First-principles data

Q: What does HSE give for BiRbS2 (R-3m)?
A: The calculated E_g (direct) is 2.45 eV and the calculated band gap including spin-orbit coupling is 1.49 eV.
In the lab, it shows a band gap of 1.36 eV (300 K, thermal gap).

Task: estimate the GGA-PBEsol result for In4LiRh5 (C2/m).
Answer: bulk modulus B 160 GPa

Q: What does r²SCAN give for I2O15Zn8 (P-31m)?
A: The V/N is 11 Å³/atom.

Task: estimate the G₀W₀@r2SCAN result for Si.
Answer: calculated min. direct gap (G0W0, incl. SOC) 3.39 eV and calculated difference between the direct and fundamental band gaps (G0W0+SOC) 2.07 eV

Task: estimate the r²SCAN result for H in an interstitial position in B4IrW4 (C2/m).
Answer: M_tot(host cell + one H atom) − M_tot(host cell) 0.00 Bohr magnetons

Q: What does r²SCAN give for AsGa2In2O10Tl (R-3)?
A: The E_f is -1.6 eV per atom.

Q: What does r²SCAN give for the (010) surface of TiSi (Cmcm)?
A: The vacuum work function is 3.5 eV.

Q: What does GGA-PBEsol give for MgN2Zr (I4_1/amd)?
A: The modulus of rigidity is 139 GPa and the Young modulus is 338 GPa.

Task: estimate the r²SCAN result for Pb5Zr12N8 (P-6m2).
Answer: D_calc 8.98 g/cm3, cohesive energy per atom 6.13 eV per atom and DOS at the Fermi level 0.43 per eV per atom

Task: estimate the HSE result for YSeF (Cmcm).
Answer: E_f -3.1 eV per atom

Q: What does r2SCAN+rVV10 give for Sc2Te3 (C2/m)?
A: The modulus of rigidity is 26 GPa and the Young modulus is 66 GPa.

Task: estimate the r2SCAN+rVV10 result for Al3As2KS2 (I-4m2).
Answer: net magnetization 0.0 μB per atom

Q: What does r2SCAN+D4 give for chalcostibite CuS2Sb (Pnma)?
A: The D_calc is 5.04 g/cm3 and the formation energy with respect to competing phases is 3 meV/atom.
Experimentally, it has a density of 4.95 g/cm³ (chalcostibite).

Task: estimate the r²SCAN result for Ca4FN2 (R-3m).
Answer: V/N 19 Å³/atom

Task: estimate the r2SCAN+rVV10 result for C31F96P2S15 (Pm).
Answer: V/N 13 Å³/atom

Q: What does r²SCAN give for GeNiTb (Pnma)?
A: The E_f is -0.8 eV per atom.